Simulation summary

According to DFT (PBE), ScNaPBr [R3m] has a density of 3.114 g/cm³, a mean distance to the nearest neighbour of 2.749 Å, a lattice constant a of 3.950 Å, a lattice constant c of 21.17 Å and a mean distance from the Na site to its 6 nearest neighbours of 3.022 Å. At the r2SCAN+rVV10 level, MoPdTe4 [P2/m] shows a density of 7.664 g/cm³, a mean distance to the nearest neighbour of 2.703 Å, a lattice constant a of 5.882 Å, a lattice constant b of 3.715 Å, a lattice constant c of 7.083 Å and a β of the conventional cell of 93.73 °. According to DFT (PBE), zinc-blende ZnS [F-43m] ([001] axis strained uniaxially by -0.8%) has a density of 4.018 g/cm³, a mean distance to the nearest neighbour of 2.356 Å, a shortest distance from S to its first shell of neighbours of 2.356 Å, a longest distance from S to its first shell of neighbours of 2.356 Å and a mean transverse strain of 0.288 %. As measured, unstrained ZnS (sphalerite, F-43m) has a density of 4.102 g/cm³ (293 K). According to r2SCAN meta-GGA, CsCl-type CsAu [Pm-3m] has a density of 6.988 g/cm³, a mean distance to the nearest neighbour of 3.706 Å, a lattice constant a of 4.280 Å and a mean distance from the Au site to its 8 nearest neighbours of 3.706 Å. Measurements on it find a density of 7.065 g/cm³ (CsCl type) and a = 4.262 Å (diffraction). At the DFT (PBEsol) level, CuRuBC [Amm2] shows a density of 8.685 g/cm³, a mean distance to the nearest neighbour of 1.877 Å, a lattice constant a of 2.730 Å, a lattice constant b of 3.513 Å, a lattice constant c of 7.474 Å and a mean distance from the Ru site to its 7 nearest neighbours of 2.293 Å. At the DFT (PBE) level, Pb2MgIrO6 [Fm-3m] shows a density of 9.425 g/cm³, a mean distance to the nearest neighbour of 2.129 Å, a lattice constant a of 8.002 Å and a mean distance from the Pb site to its 12 nearest neighbours of 2.830 Å. At the DFT (PBEsol) level, GaNaSe2 [I4/mcm] shows a density of 4.636 g/cm³, a mean distance to the nearest neighbour of 2.627 Å, a lattice constant a of 7.520 Å, a lattice constant c of 6.350 Å and a mean distance from the Se site to its 2 nearest neighbours of 2.445 Å. At the rev-vdW-DF2 level, rhombohedral GeSe [R3m] shows a density of 5.453 g/cm³, a mean distance to the nearest neighbour of 2.676 Å, a lattice constant a of 3.961 Å, a lattice constant c of 10.19 Å and a shortest distance from Ge to another atom of 2.676 Å. As measured, GeSe (R3m) has c = 10.01 Å (powder XRD). As measured, GeSe (orthorhombic, Pnma) has a density of 5.6 g/cm³ (298 K). At the DFT (PBE) level, CoRuH3 [Cmcm] shows a density of 7.790 g/cm³, a mean distance to the nearest neighbour of 1.688 Å, a lattice constant a of 2.933 Å, a lattice constant b of 10.88 Å, a lattice constant c of 4.355 Å and a mean distance from the Ru site to its 9 nearest neighbours of 2.081 Å. According to r2SCAN meta-GGA, Heusler GaNi2Ti [Fm-3m] has a density of 7.859 g/cm³, a mean distance to the nearest neighbour of 2.526 Å, a lattice constant a of 5.834 Å and a mean distance from the Ga site to its 8 nearest neighbours of 2.526 Å. When it is measured, a = 5.88 Å (diffraction). At the DFT (PBE) level, SnInMg6 [P4/mmm] shows a density of 3.469 g/cm³, a mean distance to the nearest neighbour of 3.172 Å, a lattice constant a of 4.498 Å, a lattice constant c of 8.974 Å and a mean distance from the In site to its 12 nearest neighbours of 3.173 Å. According to DFT (PBEsol), ScSbGe2Te2 [P4mm] has a density of 6.788 g/cm³, a mean distance to the nearest neighbour of 2.898 Å, a lattice constant a of 3.912 Å, a lattice constant c of 9.068 Å and a mean distance from the Sb site to its 9 nearest neighbours of 3.142 Å. At the DFT (PBE) level, AgPt [P4/mmm] shows a density of 15.20 g/cm³, a mean distance to the nearest neighbour of 2.794 Å, a lattice constant a of 2.794 Å, a lattice constant c of 4.238 Å and a mean distance from the Ag site to its 12 nearest neighbours of 2.863 Å. According to DFT (PBE), GeC7 [P-43m] (-0.5% (001) biaxial strain) has a density of 4.526 g/cm³, a mean distance to the nearest neighbour of 1.651 Å, a shortest distance from Ge to its first shell of neighbours of 1.821 Å, a longest distance from Ge to its first shell of neighbours of 1.821 Å and a strain normal to the (001) plane of 0.214 %. According to PBE+D3(BJ), BiCuO2 [P4mm] has a density of 8.948 g/cm³, a mean distance to the nearest neighbour of 2.123 Å, a lattice constant a of 4.055 Å, a lattice constant c of 3.437 Å and a mean distance from the Cu site to its 4 nearest neighbours of 2.052 Å. At the DFT (PBE) level, NbGaC2 [P63mc] shows a density of 5.583 g/cm³, a mean distance to the nearest neighbour of 2.028 Å, a lattice constant a of 3.434 Å, a lattice constant c of 10.87 Å and a mean distance from the Nb site to its 4 nearest neighbours of 2.060 Å. According to DFT (PBEsol), AlGaAu6Cl12 [R-3m] has a density of 6.193 g/cm³, a mean distance to the nearest neighbour of 2.426 Å, a lattice constant a of 8.232 Å, a lattice constant c of 23.36 Å and a mean distance from the Cl site to its first shell of neighbours of 2.340 Å. According to DFT (PBEsol), Si3N2P2 [P21/m] has a density of 2.896 g/cm³, a mean distance to the nearest neighbour of 1.888 Å, a lattice constant a of 7.474 Å, a lattice constant b of 3.473 Å, a lattice constant c of 8.322 Å and a β of the conventional cell of 112.3 °. At the DFT (PBEsol) level, Sb2POF [P4/nmm] shows a density of 6.064 g/cm³, a mean distance to the nearest neighbour of 2.432 Å, a lattice constant a of 3.841 Å, a lattice constant c of 11.49 Å and a mean distance from the F site to its 9 nearest neighbours of 2.766 Å. According to DFT (PBE), NiCo2Ir [Pmm2] has a density of 12.78 g/cm³, a mean distance to the nearest neighbour of 2.541 Å, a lattice constant a of 2.611 Å, a lattice constant b of 4.138 Å, a lattice constant c of 4.436 Å and a mean distance from the Ir site to its 12 nearest neighbours of 2.573 Å. At the DFT (PBEsol) level, CsNaGeH6 [F-43m] shows a density of 2.841 g/cm³, a mean distance to the nearest neighbour of 1.916 Å, a lattice constant a of 8.186 Å and a mean distance from the H site to its first shell of neighbours of 1.706 Å. At the DFT (PBEsol) level, Cd2SrAs2 [P-3m1] shows a density of 6.109 g/cm³, a mean distance to the nearest neighbour of 2.798 Å, a lattice constant a of 4.443 Å, a lattice constant c of 7.349 Å and a mean distance from the Cd site to its 4 nearest neighbours of 2.737 Å. When it is measured, a = 4.46, c = 7.42 Å. At the DFT (PBE) level, Li4Cd2CS2 [P4/mmm] shows a density of 3.826 g/cm³, a mean distance to the nearest neighbour of 2.329 Å, a lattice constant a of 4.510 Å, a lattice constant c of 7.015 Å and a mean distance from the Li site to its 5 nearest neighbours of 2.496 Å. At the DFT (PBEsol) level, fluorite-type Si2Ni shows a density of 4.870 g/cm³, a mean distance to the nearest neighbour of 2.334 Å, a lattice constant a of 5.391 Å and a mean distance from the Si site to its 4 nearest neighbours of 2.334 Å. Experimentally, it has a density of 4.83 g/cm³ and a = 5.39 Å (fluorite). At the DFT (PBEsol) level, AgWK2Cl6 [Fm-3m] shows a density of 3.830 g/cm³, a mean distance to the nearest neighbour of 2.648 Å, a lattice constant a of 10.03 Å and a mean distance from the Cl site to its 2 nearest neighbours of 2.509 Å. According to DFT (PBE), Ga2ScB3N6 [P3m1] has a density of 4.530 g/cm³, a mean distance to the nearest neighbour of 1.703 Å, a lattice constant a of 2.933 Å, a lattice constant c of 14.81 Å and a mean distance from the Sc site to its 3 nearest neighbours of 1.970 Å. According to DFT (PBEsol), ordered RuGe0.125Si0.875 [R3] has a density of 8.572 g/cm³, a mean distance to the nearest neighbour of 2.389 Å, a lattice constant a of 6.645 Å, a lattice constant c of 16.38 Å and a mean distance from the Ru site to its 13 nearest neighbours of 2.693 Å. At the DFT-LDA level, ilmenite-type MgGeO3 [R-3] shows a density of 5.065 g/cm³, a mean distance to the nearest neighbour of 1.887 Å, a lattice constant a of 4.919 Å, a lattice constant c of 13.61 Å and a mean distance from the Ge site to its 6 nearest neighbours of 1.901 Å. Experimentally, MgGeO3 (R-3) has a density of 4.97 g/cm³ (ilmenite) and a = 4.938, c = 13.743 Å (diffraction). According to DFT (PBE), rock-salt TiN [Fm-3m] has a density of 5.365 g/cm³, a mean distance to the nearest neighbour of 2.123 Å, a lattice constant a of 4.247 Å and a mean distance from the Ti site to its 6 nearest neighbours of 2.123 Å. In the lab, it shows a density of 5.4 g/cm³ (face-centred cubic, 298 K) and a = 4.239 Å (293 K). According to DFT (PBE), AlInCu2Au2 [P-6m2] has a density of 11.32 g/cm³, a mean distance to the nearest neighbour of 2.633 Å, a lattice constant a of 4.475 Å, a lattice constant c of 5.606 Å and a mean distance from the Au site to its first shell of neighbours of 2.732 Å. According to DFT (PBEsol), FeO [P42/mmc] (remark: not the ground state) has a density of 6.139 g/cm³, a mean distance to the nearest neighbour of 1.887 Å, a lattice constant a of 2.733 Å, a lattice constant c of 5.205 Å and a mean distance from the Fe site to its 4 nearest neighbours of 1.887 Å. As measured, FeO (wüstite, Fm-3m) has a density of 5.7 g/cm³. According to DFT (PBEsol), AgCuPdAl [F-43m] has a density of 8.999 g/cm³, a mean distance to the nearest neighbour of 2.634 Å, a lattice constant a of 6.082 Å and a mean distance from the Al site to its 8 nearest neighbours of 2.634 Å.